First-principles data

According to r²SCAN+rVV10, uranium nitride bromide (I4/mmm) (remark: the magnetic order is undecided) has a maximum on-site magnetic moment of 1.61 Bohr magnetons, a net magnetization of 0.33 T, an absolute spin polarisation at the Fermi level of 100 % and a ferromagnetic stabilization energy relative to the lowest competing magnetic order of 0.0 meV per magnetic atom.
According to r²SCAN+rVV10, Mn2Rh3Sb (P-3m1) has a maximum on-site magnetic moment of 3.98 Bohr magnetons, a net magnetization of 1.31 T, an absolute spin polarisation at the Fermi level of 95 % and a ferromagnetic stabilization energy relative to the lowest competing magnetic order of 5 meV per magnetic atom.
At the r²SCAN level, Sr3Bi2Fe2O9 (Fmm2) shows a maximum on-site magnetic moment of 3.56 Bohr magnetons, a net magnetization of 0.01 T, an absolute spin polarisation at the Fermi level of 49 % and a ferromagnetic stabilization energy relative to the lowest competing magnetic order of -262 meV per magnetic atom.
According to GGA-PBE, FeCrVO7 (Pm) has a maximum on-site magnetic moment of 3.35 Bohr magnetons, a net magnetization of 0.00 T and a ferromagnetic stabilization energy relative to the lowest competing magnetic order of -48.8 meV per magnetic atom.
According to r²SCAN, Ni3VTe4 (P-43m) has a maximum on-site magnetic moment of 1.01 Bohr magnetons, a net magnetization of 0.15 T, an absolute spin polarisation at the Fermi level of 18 % and a ferromagnetic stabilization energy relative to the lowest competing magnetic order of 12 meV per magnetic atom.
At the r²SCAN+rVV10 level, Li2Mn3Te4 (I-42m) (remark: the magnetic order is undecided) shows a maximum on-site magnetic moment of 4.34 Bohr magnetons, a net magnetization of 0.23 T and a ferromagnetic stabilization energy relative to the lowest competing magnetic order of -221 meV per magnetic atom.
At the r²SCAN+U level, MnCrF6 (P-1) shows a maximum on-site magnetic moment of 3.35 Bohr magnetons, a net magnetization of 0.00 T and a ferromagnetic stabilization energy relative to the lowest competing magnetic order of -4.2 meV per magnetic atom.
According to r²SCAN+U, Ni2PdF6 (P4_2/mnm) has a maximum on-site magnetic moment of 1.74 Bohr magnetons, a net magnetization of 0.00 T and a ferromagnetic stabilization energy relative to the lowest competing magnetic order of -33 meV per magnetic atom.
At the r²SCAN level, Na2VO2 (C2/m) shows a maximum on-site magnetic moment of 1.70 Bohr magnetons, a net magnetization of 0.02 T, an absolute spin polarisation at the Fermi level of 8 % and a ferromagnetic stabilization energy relative to the lowest competing magnetic order of -16.1 meV per magnetic atom.
According to r²SCAN, PbGd4Se3 (I4/mmm) has a maximum on-site magnetic moment of 7.06 Bohr magnetons, a net magnetization of 0.00 T, an absolute spin polarisation at the Fermi level of 0.0 % and a ferromagnetic stabilization energy relative to the lowest competing magnetic order of -22 meV per magnetic atom.
At the r²SCAN+U level, Fe8O9 (R-3) shows a maximum on-site magnetic moment of 3.97 Bohr magnetons, a net magnetization of 0.00 T and a ferromagnetic stabilization energy relative to the lowest competing magnetic order of -72 meV per magnetic atom.
According to HSE06+D3, TlCu2PdO4 (I4/mmm) has a maximum on-site magnetic moment of 0.66 Bohr magnetons, a net magnetization of 0.00 T and a ferromagnetic stabilization energy relative to the lowest competing magnetic order of -35 meV per magnetic atom.
According to r²SCAN, SrFe2OS2 (Pmmn) has a maximum on-site magnetic moment of 2.93 Bohr magnetons, a net magnetization of 0.00 T and a ferromagnetic stabilization energy relative to the lowest competing magnetic order of -75 meV per magnetic atom. When SrFe2OS2 (Pmmn) is measured, the ordered moment is 3.3 μB (for Fe, 10 K, neutron powder diffraction).
At the r²SCAN level, Heusler Fe2TiAl shows a maximum on-site magnetic moment of 1.88 Bohr magnetons, a net magnetization of 0.27 T, an absolute spin polarisation at the Fermi level of 67 % and a ferromagnetic stabilization energy relative to the lowest competing magnetic order of 43 meV per magnetic atom. In experiments on Fe2TiAl (phase not stated), the saturation moment per atom is 0.0275 μB (4.2 K).
According to r²SCAN+U+rVV10, vacancy-ordered double perovskite cesium hexachlorotungstate(IV) has a maximum on-site magnetic moment of 1.27 Bohr magnetons, a net magnetization of 0.00 T and a ferromagnetic stabilization energy relative to the lowest competing magnetic order of -1 meV per magnetic atom.
According to GGA-PBE, BaLa2MnTe5 (I4/mcm) has a maximum on-site magnetic moment of 3.96 Bohr magnetons, a net magnetization of 0.00 T and a ferromagnetic stabilization energy relative to the lowest competing magnetic order of -37.9 meV per magnetic atom.
At the r²SCAN+U level, Li3NiF5 (P1) shows a maximum on-site magnetic moment of 1.74 Bohr magnetons, a net magnetization of 0.00 T and a ferromagnetic stabilization energy relative to the lowest competing magnetic order of -20.1 meV per magnetic atom.
According to r²SCAN, Lu3Co9In2 (Cmmm) (remark: the magnetic order is undecided) has a maximum on-site magnetic moment of 1.85 Bohr magnetons, a net magnetization of 0.75 T, an absolute spin polarisation at the Fermi level of 44 % and a ferromagnetic stabilization energy relative to the lowest competing magnetic order of 1 meV per magnetic atom.
According to r²SCAN+U, Cs2FeSiO4 (Pc) has a maximum on-site magnetic moment of 3.34 Bohr magnetons, a net magnetization of 0.00 T and a ferromagnetic stabilization energy relative to the lowest competing magnetic order of -2 meV per magnetic atom.
At the r²SCAN+U level, Ni2MnTeO6 (R3) shows a maximum on-site magnetic moment of 4.16 Bohr magnetons, a net magnetization of 0.54 T and a ferromagnetic stabilization energy relative to the lowest competing magnetic order of -13 meV per magnetic atom.
According to r²SCAN, BaCaMn2As4 (Pmn21) has a maximum on-site magnetic moment of 3.89 Bohr magnetons, a net magnetization of 0.00 T and a ferromagnetic stabilization energy relative to the lowest competing magnetic order of -481 meV per magnetic atom.
At the r²SCAN level, Ba5Mn2Te2F10 (R-3m) shows a maximum on-site magnetic moment of 4.25 Bohr magnetons, a net magnetization of 0.00 T and a ferromagnetic stabilization energy relative to the lowest competing magnetic order of -268 meV per magnetic atom.
At the GGA-PBE level, antiperovskite FeNi3N shows a maximum on-site magnetic moment of 3.16 Bohr magnetons, a net magnetization of 0.00 T, an absolute spin polarisation at the Fermi level of 0.0 % and a ferromagnetic stabilization energy relative to the lowest competing magnetic order of -12 meV per magnetic atom. When (Fe0.25Ni0.75)4N (alloy, γ' perovskite-type, Pm-3m) is measured, the saturation moment per atom is 0.678 μB (powder, 80 K, vibrating sample magnetometer).
At the r²SCAN level, GdLu2AlC (P4/mmm) shows a maximum on-site magnetic moment of 6.96 Bohr magnetons, a net magnetization of 0.00 T, an absolute spin polarisation at the Fermi level of 0.0 % and a ferromagnetic stabilization energy relative to the lowest competing magnetic order of -10 meV per magnetic atom.